| Crystal | Symmetry | System | Method | Remark | Result | experimental value |
|---|---|---|---|---|---|---|
| 2H-YCuO2 | - | (10-10) biaxial strain, ε = -1.6% | vdW-DF3-opt1 | - | calculated VBM–CBM gap 2.60 eV | unstrained YCuO2 (phase not stated): optical gap 3.5 eV |
| Hg6S2TeSe3 | P1 | - | PET-MAD-S 1.6 (machine-learned potential) | - | arithmetic mean of the Voigt and Reuss shear moduli 12.88 GPa; polycrystalline Young's modulus (Hill) 35.44 GPa; frequency of the highest optical mode at Γ in the computed cell 254.6 cm⁻¹; alloy formation enthalpy from the Cmc21 parent compounds Hg3SSe2 and Hg3STe2 3.110 meV/atom; Poisson's ratio νH in the Hill approximation 0.375; polycrystalline P-wave velocity 2.898 km/s | - |
| In5AlAs6 | P3m1 | -0.75% uniaxial strain along [1-100] | HSE | - | calculated lowest direct bandgap 0.669 eV; elastic strain energy 0.410 meV/atom; tension-positive uniaxial stress -0.636 GPa | - |
| TaRh5 | Cmmm | - | GGA-PBEsol | - | θD^el 467.0 K | - |
| SrCaAsI | R3m, No. 160 | - | LAK | - | formation energy -1.64 eV per atom | - |
| silver copper sulfide | P63/mmc, No. 194 | - | vdW-DF2 | - | wavenumber of the lowest-lying optical phonon at the Brillouin zone centre (negative if imaginary) -48.49 cm⁻¹ | - |
| ZrRhBi | F-43m, No. 216 | at the lattice parameters of ZrRhSb | MS0 | - | calculated VBM–CBM gap 1.26 eV | - |
| Pb3P4 | P-43m | - | r²SCAN | - | crystallographic density Dx 6.394 g cm⁻³; ⟨dNN⟩ 2.647 Å; a-axis lattice constant 5.785 Å; Pb-site bond length averaged over the 4 nearest neighbours 2.647 Å | - |
| Ca2HgI4 | R-3m, No. 166 | - | r2SCAN+rVV10 | without LO-TO splitting | highest phonon wavenumber at q = 0 (without LO–TO splitting) 231 cm⁻¹ | - |
| copper cobalt tin sulfide | I-42m, No. 121 | - | DFT-LDA | not the ground state | magnetic moment per atom 0.35 μ_B/atom | - |
| Rb4H2ClBr | P2/m, No. 10 | external pressure of 6 GPa | PET-OMAD-S (machine-learned potential) | - | wavenumber of the lowest-lying optical phonon at the Brillouin zone centre (negative if imaginary) 21.98 cm⁻¹ | - |
| SrB2SiO6 | R-3, No. 148 | - | DD-PBE0 | - | calculated lowest direct bandgap 9.537 eV | - |
| Pt2ZnAl | P4/mmm | - | GGA-PBEsol | - | phonon contribution to the basal-plane electrical resistivity at 300 K 6.656 μΩ cm; e-ph resistivity at 300 K (I ∥ c) 4.039 μΩ cm; e-ph coupling constant 0.300; electron MFP at 300 K 26.86 nm | - |
| B4AlP3As2 | R3m, No. 160 | - | r²SCAN | - | atomic volume 14.1 Å^3/atom | - |
| ordered In0.5Al0.5P0.5As0.5 | Pmm2, No. 25 | - | M06-SX | - | calculated VBM–CBM gap 1.73 eV | - |
| HgZnTe2 | P-4m2 | - | GGA-PBEsol | without LO-TO splitting | highest phonon wavenumber at q = 0 (without LO–TO splitting) 178 cm⁻¹ | - |
| Na4H2O2BrCl | Pm, No. 6 | - | GGA-PBEsol | - | atomic volume 15.8 Å^3/atom | - |
| ZrPd3Au2 | Cmmm, No. 65 | - | BEEF-vdW | - | density of states N(E) averaged over approximately EF ± 0.2 eV 0.347 states/eV per atom | - |
| Sr6Bi3IBr2 | C2/m, No. 12 | +4.5% biaxial (001) strain at constant perpendicular cell length | DD-RSH-CAM | - | calculated VBM–CBM gap 1.71 eV | - |
| Li3Te | Pm-3m, No. 221 | at the lattice parameters of Ag3Te | DFT-LDA | - | density of states N(E) averaged over approximately EF ± 0.2 eV 0.185 states/eV per atom | - |
| CuCNTe | R3m, No. 160 | - | PET-OMAD-S (machine-learned potential) | - | bulk elastic modulus 42 GPa | - |
| ScGa2 | P21/m, No. 11 | - | PET-OMAD-S (machine-learned potential) | - | atomic volume 17.8 Å^3/atom | ScGa2 (Imma): volume 18.06 Å³/atom (diffraction) |
| Zr3WN4 | Pmm2, No. 25 | - | r²SCAN | - | formation energy -1.44 eV per atom | - |
| Al2SSe2 | C2/m, No. 12 | - | PET-OMAD-S+D3(BJ) (machine-learned potential) | - | bulk elastic modulus 36 GPa | - |